DFT results

The (111) surface plane of ordered Ta₀.₅Nb₀.₅W in Fm3̄m was studied in r2SCAN, where its surface energy σ equals 3.3 J m⁻². Within r2SCAN, the (10-3) surface of Sc5O2N3 in C2/m is found to have an electron work function of 1.5 eV. Within r2SCAN, the (0001) surface plane of MgPd₃TlSb (magnesium palladium thallium antimonide) in P3m1 (remark: on the Tl side of (0001), nearest to Mg and Pd) is found to have a DFT-r2SCAN reaction barrier for H₂O dissociation starting from the free molecule and clean surface of 0.54 eV, a ΔE‡_diss(H₂O*, r²SCAN) of 0.75 eV, a transition-state (TS) energy for H₂O splitting at the r2SCAN level of 0.54 eV and a H₂O dissociated-state energy with the fragments next to each other (r2SCAN meta-GGA) of -0.04 eV. Within r2SCAN, ScZr₂VN₄ (scandium zirconium vanadium nitride) in I4/mmm is found to have a shear modulus G of 171 GPa and a tensile modulus of 415 GPa. ordered Sr₂.₅Ca₀.₅SiO₅ in P2₁ was studied in HSE06, where its calculated energy band gap equals 5.6 eV. Within r2SCAN, Zn3Ga4Ge6N14 in P3 is found to have a mass per unit volume of 5.84 g/cm3, a signed distance to the hull of all other phases (positive above) of 31 meV atom⁻¹ and a cohesive energy Ec of 4.28 eV per atom. Within r2SCAN+rVV10, tetrachlorostannane (SnCl₄) in P2₁/c is found to have a K0 of 8 GPa. the Pt-Cu compound Pt₄Cu in I4/m was studied in r2SCAN, where its volume per atom equals 15 A^3/atom. The (112) surface of ZrPtSi in Pnma was studied in r2SCAN, where its electron work function equals 4.3 eV. RaHfN₂ (radium hafnium nitride) in Cmce was studied in r2SCAN+rVV10, where its magnetic moment equals 0.0 μ_B/atom. Within r2SCAN, KZn₄P₃ (potassium zinc phosphide) in R3̄m is found to have a volume per atom of 20 A^3/atom. Measurements on KZn4P3 (R-3m) find a volume of 20.19 Å³/atom (200 K, diffraction). Within r2SCAN, AuTi₁₅O₃₂ (gold titanium oxide) in P1̄ is found to have a formation energy from the elements of -3.1 eV per atom. Within r2SCAN, the Pd-Au-Al compound Pd₈AuAl in P4/m (remark: the magnetic order is undecided) is found to have a max. atomic moment of 0.08 μ_B, a Js of 0.04 T, a magnitude of the spin polarisation P at the Fermi energy of 17 % and an energy advantage of parallel spin alignment over the best alternative arrangement of 0.0 meV per magnetic atom. Within r2SCAN+rVV10, BeAl₂SbAsTe in P3m1 is found to have a volume per atom of 25 A^3/atom. Within r2SCAN, the (211) surface plane of CsCl-type MgPd in Pm3̄m is found to have an electron work function of 3.9 eV. CaSn₂P₂ (calcium tin phosphide) in R3̄m was studied in r2SCAN, where its shear modulus G equals 36 GPa and its tensile modulus equals 86 GPa.